Calculations on polydymite (trinickel tetrasulfide) (at 12 GPa) with DFT-LDA yield a V/N of 13.0 Å3/atom. In experiments on Ni3S4 (Fd-3m) at ambient pressure, the volume is 16.05 Å³/atom (diffraction).
Calculations on Sc2GeO5 (C2/c) (+2% uniaxial strain along [010]) with DFT (PBEsol) (remark: doubtful) yield a hole effective mass (harmonic mean over directions) of 2.647 mₑ.